Computed values

1. CuHo2Sb4 in No. 137: the Hubbard-I limit (on PBEsol, with multiplets scaled to measurement) valence of the f ion in the Hubbard-I limit 3, energy to transfer an electron from the valence band to the f shell (Hubbard-I) 2.4 eV
2. SmSF in P4/nmm: the Hubbard-I limit (on PBEsol, with multiplets scaled to measurement) valence of the f ion in the Hubbard-I limit 3, energy to transfer an electron from the valence band to the f shell (Hubbard-I) 2.9 eV